Calculated properties

Crystal & Space group & Case & Method & Calculated band gap [eV] & experiment \\
\hline
trigonal MoSSe & P-3m1 & - & r²SCAN & 0.65 & MoSSe (P3m1): band gap = 1.96 eV (film, 1 layer, 13 K, scanning tunnelling spectroscopy) \\
monoclinic Hf2S3O & P2_1 & - & HSE06@PBE & 2.29 & - \\
orthorhombic Pb2ZrTiO6 & Amm2 & - & DFT-LDA & 2.09 & - \\
monoclinic Bi3SbTe6 & Cm & two-dimensional structure, 1L & HSE06@PBE & 1.36 & - \\
monoclinic Be2CdZnSe4 & Cm & - & PBE+D3(BJ) & 1.89 & - \\
WCo3 & Pm-3m & (111) surface, 8.3 Å film & GGA-PBE & 0.00 & - \\
Ti2Ga & - & slab cut parallel to the (10-10) plane, ~8 Å thick, outermost Ga replaced by Tl & GGA-PBE & 0.00 & - \\
rhombohedral Al4P3As & R3m & - & HSE & 2.04 & - \\